HSE06 gives Br substituting for F (3-fold site) in Rb3LuF6 in C2/m (1 in 18) a lattice constant a of 11.70 Å, a lattice constant b of 6.615 Å, a lattice constant c of 6.753 Å, a mean distance from the doped site to its nearest neighbour of 2.824 Å and a change in volume per atom of 4.878 %.
PBEsol predicts that a neutral P vacancy defect (site 2 of 3) in InAl₅P₃As₃ in P3m1, no. 156 (36-atom supercell, referenced to the pure elements) has a formation energy of 2.05 eV.
r²SCAN predicts that Ta₆VMo₅C₂N₆ in Cm, no. 8 (pair in the far arrangement) has a density of states within about 0.4 eV of the Fermi level of 0.419 states/eV per atom.
r²SCAN predicts that Si replacing Sn (site 1 of 2) in YRu₄Sn₆ in I-42m, no. 121 (1 out of 18) has a density of states within about 0.4 eV of the Fermi level of 0.532 states/eV per atom.
r²SCAN gives Hf replacing In in wurtzite InN in P6₃mc, no. 186 (1 out of 18) a lattice constant a of 3.550 Å, a lattice constant c of 5.730 Å, a mean distance from the doped site to its 4 nearest neighbours of 2.067 Å and a change in volume per atom of 0.292 %.
PBEsol gives a free-standing 2D crystal of VSe₂ a work function of 5.47 eV.
PBEsol predicts that CuSnSb2 in I-42d (remark: without LO-TO splitting) has a highest zone-center phonon of 215 cm⁻¹.
HSE06 predicts that a (11-20)-oriented alpha-Zr₂N₂S surface (film thickness 5.4 Å) has a calculated band gap of 1.72 eV. When Zr2N2S (P63/mmc) is measured, the optical gap is 2.9 eV (film, nanostructure, 99 nm, ellipsometry).
SevenNet-0+D3(BJ) (machine-learned potential) predicts that a neutral In vacancy defect (site 4 of 4) in In₆NP₄As in R3, no. 146 (24-atom supercell, referenced to the pure elements) has a formation energy of 2.21 eV.
PET-OMAD-S (machine-learned potential) gives Ba5RhAu2 in Pbam a lowest optical phonon at the zone centre (negative if imaginary) of 18.60 cm⁻¹.
PBEsol gives Zr5Ga3 in I4/mcm a volume of 19.3 Å³ per atom.
HSE06 predicts that Ni replacing Si (next to 3 Co, 3 Mo, 1 Ru and 3 Si) in Mo₃RuCo₂Si₃ in P3m1, no. 156 (1 out of 12) (remark: doubtful: the cells may differ in a second way, such as a distortion that only some of them made, so their differences needn't come from the stated change) has a density of states within about 0.4 eV of the Fermi level of 0.394 states/eV per atom.
PBEsol gives neutral antisite Te on the Sc sublattice (5-fold site) in Sc₈P₃Te₃S in R-3m, no. 166 (30-atom supercell) a density of states within about 0.4 eV of the Fermi level of 0.441 states/eV per atom.
MS-PBEl predicts that Au₂Ag₃ in Fdd2, no. 43 has a calculated band gap of 0.00 eV.
HLE16 gives rock salt YN a calculated band gap of 0.78 eV. In the lab, it shows a band gap of 1.5 eV.
vdW-DF-cx predicts that Ir substituting for V in LuVO4 in C2/c (1 in 4) has a net spin moment of the cell of 2 μB and a largest spin moment on one atom of 0.995 μB.
HSE06 gives a neutral Br interstitial in TlCdSbBr6 in P312 (27-atom cell) a calculated widest gap near the Fermi level of 3.097 eV and a calculated gap between filled and empty levels of 0.000 eV.
vdW-DF2 gives a (100)-oriented GaAl₂PSb₂ surface in Imm2, no. 44 (film thickness 4.2 Å) (remark: doubtful: it includes the strain energy of another functional's geometry) a surface energy of 0.43 J/m².
r²SCAN+rVV10 gives a neutral Co-on-Mn antisite in a sheet of Mn2CoO6 (27-atom cell) (remark: not the ground state) an ionization energy of 8.37 eV.
LDA gives ScAsO₃ in R3m, no. 160 a volume of 13.8 Å³ per atom.
PBEsol predicts that Mg5In4Al in P4/mmm has a bulk modulus of 47 GPa.
HSE06 gives the (010) surface of Cs2Cd2SnTe4 in C2/m (9.3 Å film) an electron affinity of 2.48 eV.
r²SCAN gives the (100) surface of Ag8Sn3 in C2/m (9.1 Å film) a mean distance to the nearest neighbour of 2.862 Å, a distance between the film's outermost nuclei of 7.794 Å and a shortest distance between two atoms of 2.789 Å.
HSE06 gives tetragonal scheelite BiVO₄ a calculated widest gap near the Fermi level of 3.290 eV and a calculated gap between filled and empty levels of 3.290 eV.
HSEsol+SOC predicts that LaAg₂Al₂ in I4/mmm, no. 139 has a density of states within about 0.4 eV of the Fermi level of 0.495 states/eV per atom.
HSE06 predicts that the (110) surface of Gd3CuO6 in P-1 (11.8 Å film) has an ionization energy of 6.50 eV.
PBEsol gives NaCl-type SrS a volume of 26.6 Å³ per atom. Experiment gives SrS (Fm-3m) a volume of 27.27 Å³/atom (diffraction).
r²SCAN predicts that a neutral Ga interstitial in GaAlAs2 in P1 (24-atom cell, from the pure elements) (remark: doubtful) has a formation energy of 3.29 eV.
HSEsol predicts that neutral antisite Cu on the Sb sublattice (5-fold site) in BaPdCuSb₂ in P4/nmm, no. 129 (30-atom supercell) has a density of states within about 0.4 eV of the Fermi level of 0.330 states/eV per atom.
r²SCAN gives a neutral In vacancy (site 1 of 8) in In8P7Sb in R3m (48-atom cell, from the pure elements) a formation energy of 4.42 eV.
r²SCAN+rVV10 gives IrCoNi₄Al₆ in I4mm, no. 107 a density of states within about 0.4 eV of the Fermi level of 0.466 states/eV per atom.
r²SCAN gives a (10-10)-oriented LiInSe₂ surface in R-3m, no. 166 (film thickness 11.2 Å) a mean distance to the nearest neighbour of 2.606 Å, a distance between the film's outermost nuclei of 10.63 Å and a shortest distance between two atoms of 2.479 Å.